{"compound": "HgZnTe₂", "space_group": "P3m1, no. 156", "system": "uniaxial strain ε = +1% along [0001]", "method": "SCAN", "remark": "doubtful: so small a gap may close between the k-points", "computed band gap [eV]": 0.03}
{"compound": "brookite TiO₂", "space_group": "Pbca, no. 61", "system": "(001)-plane biaxial strain: -0.5%", "method": "Buckingham (force field)", "cell volume per atom [Å^3/atom]": 10.5, "lab value": "unstrained TiO2 (Pbca): volume 10.72 Å³/atom (diffraction)"}
{"compound": "Zn₄TeO₇", "space_group": "F4̄3m, no. 216", "method": "MACE-MPA-0 (machine-learned potential)", "lowest optical phonon frequency at Γ (imaginary shown as negative) [1/cm]": 49.23}
{"compound": "BiSc₃Se₂Te₄", "system": "2D slab", "method": "HSE06 hybrid DFT", "remark": "doubtful", "ionization energy [eV]": 6.18}
{"compound": "alpha-AlH₃", "system": "(101̄0)-plane biaxial strain: -2.25%", "method": "HSE06@PBE", "computed minimum vertical band gap [eV]": 4.163, "lab value": "unstrained AlH3 (R-3c): optical gap 3.72 eV (powder, UV-vis diffuse reflectance absorption edge)"}
{"compound": "HfTi₃O₈", "space_group": "Cmmm, no. 65", "system": "(100)-plane biaxial strain: -3%", "method": "r2SCAN meta-GGA", "longest Ti bond length in the first coordination shell [Å]": 1.980, "εzz (z normal to the (100) plane) [%]": 1.212}
{"compound": "InAlN₂", "space_group": "Pna2₁, no. 33", "method": "DFT (PBE)", "me* [m_0]": 0.18}
{"compound": "Ba₂LaTaO₆", "space_group": "R3̄, no. 148", "system": "uniaxial strain ε = -0.75% along [0001]", "method": "PET-OMAD-S (machine-learned potential)", "cell volume per atom [Å^3/atom]": 16.1}
{"compound": "HfSiTe", "system": "2D slab, in-plane εxx = εyy = +0.5%", "method": "BLYP", "E(ε) − E(0) [meV/atom]": 0.566, "average in-plane stress (tensile positive) [N/m]": 0.875}
{"compound": "Hf3VSe8", "system": "sheet", "method": "DFT (PBEsol)", "remark": "doubtful: the average over energy may be far from the value at the Fermi level itself, and can even change the other way", "DOS within ~0.2 eV of EF [states/eV per atom]": 0.467}
{"compound": "PbSiO₃", "space_group": "Pm3̄m, no. 221", "method": "r2SCAN meta-GGA", "K0 [GPa]": 228, "lab value": "PbSiO3 (P2/c): bulk modulus 52 GPa (synchrotron X-ray diffraction in a diamond anvil cell with helium)"}
{"compound": "InGaAl₂Sb₄", "space_group": "P4̄m2, no. 115", "method": "HSE06@PBE", "computed minimum vertical band gap [eV]": 0.920}
{"compound": "Ti₄C₃N", "space_group": "R3̄m, no. 166", "method": "DFT (PBEsol)", "cell volume per atom [Å^3/atom]": 9.8}
{"compound": "HfSeTe", "system": "sheet", "method": "HSE06 hybrid DFT", "remark": "doubtful", "E_vac − E_CBM [eV]": 5.00}
{"compound": "h-BN-type MgO", "method": "DFT (PBE)", "D_calc [g/cm3]": 2.940, "average nearest-neighbor distance [Å]": 2.033, "cell parameter a [Å]": 3.522, "lattice parameter c [Å]": 4.237, "minimum distance from Mg to any other atom [Å]": 2.033, "lab value": "MgO (Fm-3m): density 3.58 g/cm³ (Irtran 5)"}
{"compound": "GaAl₂As₃", "space_group": "P3̄m1, no. 164", "method": "vdW-DF2", "DOS within ~0.4 eV of EF [states/eV per atom]": 0.558}
{"compound": "PtAs₂", "space_group": "Pa3̄, no. 205", "method": "DFT (PBEsol)", "Hill-averaged Poisson ratio": 0.255, "longitudinal wave velocity of the polycrystalline aggregate [km s⁻¹]": 5.098, "polycrystalline transverse sound velocity [km s⁻¹]": 2.924, "θD^el [K]": 370.0, "lab value": "Debye temperature 325 K (approximate)"}
{"compound": "Na₂CdSi", "space_group": "F4̄3m, no. 216", "method": "DFT (PBE)", "cell volume per atom [Å^3/atom]": 21.1}
{"compound": "NaAgCl₂", "space_group": "P4/mmm, no. 123", "method": "DFT (PBEsol)", "formation energy per atom [eV/atom]": -1.14}
{"compound": "V₂Mn₅SbO₁₂", "space_group": "C2/m, no. 12", "method": "PBE+U", "highest spin magnetic moment among all atomic sites [Bohr magnetons]": 4.550}
{"compound": "full-Heusler MnNi₂Sb", "method": "DFT (PBEsol)", "highest spin magnetic moment among all atomic sites [Bohr magnetons]": 3.478}
{"compound": "Ga₄Al₂P₃As₃", "space_group": "Cm, no. 8", "system": "uniaxial strain ε = +3% along [010]", "method": "DFT (PBE)", "me* [m_0]": 0.09}
{"compound": "Al₅BP₆", "space_group": "P3m1, no. 156", "method": "DFT (PBEsol)", "formation energy per atom [eV/atom]": -0.40}
{"compound": "Mo₂SSe₃", "space_group": "P3m1, no. 156", "method": "PBE+D3(BJ)", "computed band gap [eV]": 0.67}
{"compound": "AgCrS2", "space_group": "C2/m", "method": "AM05", "magnetic moment [Bohr magnetons per atom]": 0.00}
{"compound": "Zr₃Si₃N₈", "space_group": "R3, no. 146", "method": "r²SCAN+rVV10", "mh* (harmonic average over directions) [m_0]": 1.532}
{"compound": "Ta₃NiSi₄", "space_group": "Pm, no. 6", "method": "DFT (PBEsol)", "D_calc [g/cm3]": 10.30, "average nearest-neighbor distance [Å]": 2.400, "cell parameter a [Å]": 4.892, "unit cell dimension b [Å]": 3.741, "lattice parameter c [Å]": 6.388, "β angle of the conventional unit cell [deg]": 100.2}
{"compound": "ZrWTi₂C₄", "space_group": "R3̄m, no. 166", "system": "(0001)-plane biaxial strain: +1.5%", "method": "MACE-MPA-0 (machine-learned potential)", "E(ε) − E(0) [meV/atom]": 7.082, "⟨σ∥⟩ (tension positive) [GPa]": 6.751}
{"compound": "MnFeNi6", "space_group": "P4/mmm", "method": "DFT-LDA", "remark": "doubtful: it includes the strain energy of another functional's geometry", "formation energy per atom [eV/atom]": -0.04}
{"compound": "MnFePt₆", "space_group": "P4/mmm, no. 123", "method": "SCAN", "magnetic moment [Bohr magnetons per atom]": 1.16}
{"compound": "Mo₂S₃Se", "system": "2D slab", "method": "HSEsol", "computed band gap [eV]": 2.08}
{"compound": "Pb₂HfNbO₆", "space_group": "P4/mmm, no. 123", "system": "under +6.75% shear between [110] and [001]", "method": "CHGNet 0.3.0 (machine-learned potential)", "E(ε) − E(0) [meV/atom]": 6.623, "shear stress component [GPa]": 2.393}